DFT results

- Sn₂CGe [P-4m2]: DFT-r2SCAN volume 21.9 Å³/atom
- Al₃B₅N₈ [Cm], +1% uniaxial strain along [100]: PET-OMat-S (machine-learned potential) volume 7.7 Å³/atom
- Ta₆AuCu [Pm-3]: EAM (force field) volume 18.1 Å³/atom
- zinc telluride [P6₃mc]: PET-MAD-S 1.6+D3(BJ) (machine-learned potential) volume 28.0 Å³/atom; vs experiment: ZnTe (F-43m): volume 28.22 Å³/atom (diffraction)
- w-boron nitride: PBE+D3(BJ) volume 5.9 Å³/atom; vs experiment: BN (F-43m): volume 5.91 Å³/atom (diffraction)
- In2PAs [P3m1]: r²SCAN+D3(BJ) volume 26.6 Å³/atom
- AlGa [Pnma]: DFT-r2SCAN volume 17.8 Å³/atom
- BaTi₂Sb₂S [P4/mmm], -0.8% uniaxial strain along [001]: DFT-PBEsol volume 23.5 Å³/atom